Computed values

Task: estimate the DFT-r2SCAN result for LaCuAuGe2 in I-4m2.
Answer: cell volume per atom 19.5 Å³/atom

Task: estimate the PET-OMat-S (machine-learned potential) result for CaScPb<sub>6</sub> in P4/mmm, tetragonal.
Answer: cell volume per atom 29.3 Å³/atom

Task: estimate the DFT (LDA) result for YHfIr<sub>2</sub> in P4/mmm, tetragonal.
Answer: cell volume per atom 17.8 Å³/atom

Task: estimate the PET-MAD-S 1.6 (machine-learned potential) result for Mg<sub>3</sub>CuZn<sub>2</sub>CdSi<sub>2</sub> in Amm2, orthorhombic.
Answer: cell volume per atom 17.1 Å³/atom

Q: What does SOGGA give for the manganese cobalt niobium silicide MnCoNbSi₂ in I4̄m2 (remark: not the ground state)?
A: The cell volume per atom is 12.8 Å³/atom.

Task: estimate the PET-OMat-S (machine-learned potential) result for Fe<sub>3</sub>Ni in Cmmm, orthorhombic.
Answer: cell volume per atom 11.4 Å³/atom

Q: What does GAM give for CdZn<sub>3</sub>Se<sub>3</sub>Te in R3m, rhombohedral?
A: The cell volume per atom is 28.1 Å³/atom.

Task: estimate the PET-MAD-S 1.6 (machine-learned potential) result for B1 niobium carbide.
Answer: cell volume per atom 11.4 Å³/atom
When it is measured, the volume is 11.16 Å³/atom (diffraction).

Task: estimate the DFT-r2SCAN result for In3TeSeS2 in P-1 (P-1 order with 60% unlike pairs).
Answer: cell volume per atom 25.5 Å³/atom

Task: estimate the HISS result for BaPt<sub>4</sub>Ag in F-43m, cubic.
Answer: cell volume per atom 19.1 Å³/atom

Q: What does DFT (LDA) give for Mg<sub>4</sub>La<sub>2</sub>PtCd in Amm2, orthorhombic?
A: The cell volume per atom is 23.4 Å³/atom.

Q: What does DFT-r2SCAN give for Mo<sub>3</sub>InO<sub>9</sub> in P6mm, hexagonal (+3.6% axial strain in the [0001] direction)?
A: The cell volume per atom is 14.7 Å³/atom.

Q: What does PET-OMAD-S (machine-learned potential) give for GeSc<sub>2</sub>S<sub>4</sub> in Cmme, orthorhombic?
A: The cell volume per atom is 19.9 Å³/atom.

Task: estimate the PET-OMAD-S (machine-learned potential) result for NaScAs<sub>2</sub>O<sub>7</sub> in C2, monoclinic (+2% (001) biaxial strain).
Answer: cell volume per atom 13.6 Å³/atom

Task: estimate the DFT-r2SCAN result for CdAl<sub>4</sub>SbAs<sub>3</sub>Se in Pm, monoclinic (+2.25% (100) biaxial strain).
Answer: cell volume per atom 25.9 Å³/atom

Q: What does PET-OMat-S (machine-learned potential) give for strontium nitride in C2/m, monoclinic (-1.5% axial strain in the [100] direction)?
A: The cell volume per atom is 22.3 Å³/atom.

Task: estimate the SevenNet-l3i5+D3(BJ) (machine-learned potential) result for C<sub>20</sub>H<sub>10</sub>F<sub>8</sub>O<sub>4</sub> in P-1, triclinic.
Answer: cell volume per atom 10.3 Å³/atom
Measurements on it find a volume of 11.25 Å³/atom (203 K, diffraction).

Task: estimate the DFT-r2SCAN result for In<sub>2</sub>NP in P3m1, trigonal.
Answer: cell volume per atom 20.3 Å³/atom

Task: estimate the rVV10 result for C<sub>10</sub>H<sub>18</sub>Br<sub>2</sub>Sb<sub>4</sub>Te<sub>2</sub>Sn in P-1, triclinic.
Answer: cell volume per atom 15.6 Å³/atom

Q: What does SCAN give for MgCdS<sub>2</sub> in P4/mmm, tetragonal (at 12 GPa)?
A: The cell volume per atom is 17.0 Å³/atom.

Q: What does DFT-r2SCAN give for CaCoS<sub>2</sub>O<sub>8</sub> in C2/m, monoclinic (+0.5% axial strain in the [100] direction)?
A: The cell volume per atom is 12.3 Å³/atom.

Task: estimate the DFT-HSE06 result for Mg<sub>2</sub>Ti<sub>2</sub>Ir<sub>2</sub>InAl in P-4m2, tetragonal (+0.5% (001) biaxial strain).
Answer: cell volume per atom 15.7 Å³/atom

Task: estimate the r2SCAN+D3(BJ) result for Nb<sub>2</sub>CSe<sub>2</sub> in R-3m, rhombohedral (input structure in space group C2/m).
Answer: cell volume per atom 17.3 Å³/atom

Task: estimate the DFT-r2SCAN result for Hf<sub>4</sub>WN<sub>4</sub> in I4/m, tetragonal (+1.2% (100) biaxial strain).
Answer: cell volume per atom 12.4 Å³/atom

Task: estimate the DFT-HSE06 result for Pd<sub>2</sub>Ni<sub>2</sub>SnGe in C2/m, monoclinic.
Answer: cell volume per atom 14.6 Å³/atom

Q: What does DFT-HSE06 give for Mg<sub>2</sub>RhAl<sub>3</sub> in R-3m, rhombohedral (at 15 GPa)?
A: The cell volume per atom is 14.8 Å³/atom.

Task: estimate the PET-OMAD-S (machine-learned potential) result for ZnSe in I4/m.
Answer: cell volume per atom 26.7 Å³/atom
In the lab, ZnSe (F-43m) shows a volume of 22.76 Å³/atom (diffraction).

Task: estimate the SevenNet-l3i5 (machine-learned potential) result for Cu<sub>3</sub>AuAg<sub>6</sub> in C2, monoclinic.
Answer: cell volume per atom 16.3 Å³/atom

Q: What does MACE-MPA-0 (machine-learned potential) give for Nb<sub>2</sub>Cr<sub>3</sub>Fe in R-3m, rhombohedral?
A: The cell volume per atom is 13.9 Å³/atom.

Q: What does GAM give for Sc<sub>2</sub>CoIn<sub>8</sub> in P4/mmm, tetragonal?
A: The cell volume per atom is 22.6 Å³/atom.

Task: estimate the rev-vdW-DF2 result for Hf<sub>4</sub>S<sub>6</sub>SeTe in P3m1, trigonal.
Answer: cell volume per atom 23.2 Å³/atom

Q: What does DFT-r2SCAN give for Nb2VN3 in R32 (+1.6% uniaxial strain along [1-100])?
A: The cell volume per atom is 10.2 Å³/atom.